Calculations on alpha-PbO2-type stannic oxide (Pbcn, No. 60) with LDA yield a calculated VBM–CBM gap of 0.84 eV. Experiment gives SnO2 (Pbcn) a band gap of 3.74 eV (film, optical transmission). With PBE, we obtain for LuNbN2F2 (P-4m2) (remark: doubtful) a harmonic average of the effective mass of holes over crystal directions of 0.843 m_e. With PBE, we obtain for GeO8Zr3 (C2/m, No. 12) a volume of 12.2 Å³/atom. In experiments on GeO8Zr3 (I-42m), the volume is 10.91 Å³/atom (diffraction). With PET-OMat-S (machine-learned potential), we obtain for HfO4Zr (P-4m2, No. 115) ((001) in-plane biaxial strain of +2%, no out-of-plane cell relaxation) (remark: without LO-TO splitting) a highest Γ-point phonon frequency of 605 cm-1. With GFN1-xTB (tight binding), we obtain for GaInN2 (P3m1, No. 156) ((0001) plane strained biaxially by +1.2%) a volume of 15.2 Å³/atom. Calculations on a nanosheet of Hf2Se6Zr (-1.5% in-plane biaxial strain) with PBEsol yield a strain energy of 5.134 meV/atom and an average in-plane stress (tensile positive) of -1.371 N/m. Calculations on anatase TiO2 (I41/amd) with GFN1-xTB (tight binding) yield a volume of 10.2 Å³/atom. When it is measured, the volume is 11.37 Å³/atom (298 K, diffraction). With PBEsol, we obtain for CuRu (Cmmm, No. 65) a cell parameter a of 2.691 Å, a unit cell dimension b of 4.338 Å, a lattice parameter c of 4.382 Å, a ρ of 10.69 g cm⁻³, a mean NN distance of 2.553 Å and a closest interatomic contact involving ruthenium of 2.553 Å. Calculations on Al3AsSb2 (Imm2, No. 44) ((001) plane strained biaxially by +2.4%) with LDA yield a strain energy of 8.006 meV/atom and a half-trace of the in-plane stress tensor (compression negative) of 1.992 GPa. Calculations on Ta3Co3Ge2Si (P-6) with revPBE yield a calculated VBM–CBM gap of 0.00 eV. With PBE+D3(BJ), we obtain for Pt2S2SeTe (P3m1) an enthalpy of formation of 0.05 eV atom⁻¹. Calculations on Se4TiZr (P2/c, No. 13) with PBE (remark: doubtful: so small a gap may close between the k-points) yield a calculated VBM–CBM gap of 0.07 eV. Calculations on Ga4SSe3 (P3m1, No. 156) with MACE-MPA-0+D3(BJ) (machine-learned potential) yield a volume of 24.2 Å³/atom. Calculations on GePbCSn (Pmm2) with PBEsol yield a near-Fermi-level density of states (DOS, window half-width ≈ 0.2 eV) of 0.333 states/eV per atom and a Fermi velocity averaged over the Fermi surface of 6.524 10⁵ m/s. With PET-OMat-S (machine-learned potential), we obtain for sodium bismuth sulfide (P4/mmm, No. 123) a volume of 23.3 Å³/atom. With PBE, we obtain for AsFeMg (Pnma, No. 62) a calculated Eg sampled on the k-grid (possibly larger than the full-zone gap, set to 0 when less than 0.1 eV) of 0.00 eV. With PBE, we obtain for EuGd2O3 (Imm2, No. 44) a cell parameter a of 3.831 Å, a unit cell dimension b of 11.48 Å, a lattice parameter c of 5.419 Å, a ρ of 7.168 g cm⁻³, a mean NN distance of 2.308 Å and a shortest bond length from Gd to its first coordination sphere of 2.276 Å. Calculations on V6AlAs (Pm-3) with PBEsol yield a near-Fermi-level density of states (DOS, window half-width ≈ 0.2 eV) of 1.464 states/eV per atom. Calculations on IrLa2MnO6 (P2_1/c, No. 14) with PBE+U yield a maximum local spin moment of 4.470 μ_B. Calculations on alpha-magnesium dichloride with PBE+D3(BJ) yield an εs of 5.4. Calculations on AlLi2Ru (F-43m, No. 216) with r2SCAN yield a lowest zone-centre optic mode frequency (negative when imaginary) of 251.3 cm-1. Calculations on Hf7V (P-6m2, No. 187) with BLYP (remark: doubtful) yield a near-Fermi-level density of states (DOS, window half-width ≈ 0.2 eV) of 1.197 states/eV per atom. With PET-MAD-S 1.6 (machine-learned potential), we obtain for C2GeSi2 (R3m, No. 160) ((0001) in-plane biaxial strain of +1.6%, no out-of-plane cell relaxation) a strain energy of 7.201 meV/atom and a half-trace of the in-plane stress tensor (compression negative) of 5.630 GPa. With PBEsol, we obtain for Mg3Na2P2S (P4/mmm, No. 123) ((001) in-plane biaxial strain of -2.4%, no out-of-plane cell relaxation) a lowest zone-centre optic mode frequency (negative when imaginary) of 90.87 cm-1. Calculations on In11La5Ni6 (Cmmm, No. 65) with PBE yield a magnetic moment per atom of 0.00 μ_B/atom. With PBEsol, we obtain for wurtzite gallium antimonide (P6_3mc, No. 186) ((10-10) plane strained biaxially by +1%) a lowest zone-centre optic mode frequency (negative when imaginary) of 40.08 cm-1. With PBEsol, we obtain for CdMg2O4Zn (Pm, No. 6) ((001) in-plane biaxial strain of +2%, no out-of-plane cell relaxation) (remark: doubtful) an εs of 8.7. With revPBE, we obtain for NbO8Ti2W (Imm2, No. 44) (+2% strain applied along the [010] axis) a near-Fermi-level density of states (DOS, window half-width ≈ 0.4 eV) of 0.577 states/eV per atom. With PBE, we obtain for Cd2HgTe3 (C222, No. 21) a maximum distance from Te to its first-shell neighbors of 2.881 Å. Calculations on C2MoV (R-3m, No. 166) with PBEsol yield a lowest zone-centre optic mode frequency (negative when imaginary) of 102.8 cm-1. With PBEsol, we obtain for Ag3In8Ni (C2, No. 5) (+1% strain applied along the [001] axis) a maximum distance from In to its first-shell neighbors of 3.789 Å and an average strain perpendicular to the loading direction of -0.352 %. Calculations on chalcopyrite copper gallium selenide (I-42d, No. 122) ((001) plane strained biaxially by -0.8%) with SevenNet-0 (machine-learned potential) yield a volume of 22.5 Å³/atom. In the lab, unstrained CuGaSe2 (I-42d) shows a volume of 21.76 Å³/atom (293 K, diffraction).